Calculated properties

According to SevenNet-l3i5 (machine-learned potential), NSc in P6₃mc, #186 (on the lattice of InN) (remark: without LO-TO splitting) has a highest optical phonon frequency at Γ of 469 cm^-1. In experiments on NSc (Fm-3m), the highest zone-centre phonon is 340.7 cm⁻¹ (film, spectroscopic ellipsometry). According to SevenNet-l3i5+D3(BJ) (machine-learned potential), anti-Ruddlesden-Popper OSb₂Sr₄ in I4/mmm, #139 (remark: without LO-TO splitting) has a highest optical phonon frequency at Γ of 307 cm^-1. According to rigid-ion Morse (force field), GeO₈Si₂Zr in P2/m, #10 (remark: without LO-TO splitting) has a highest optical phonon frequency at Γ of 993 cm^-1. At the PET-MAD-S 1.6 (machine-learned potential) level, SnGe2O6 in C2/c (remark: without LO-TO splitting) shows a highest optical phonon frequency at Γ of 960 cm^-1.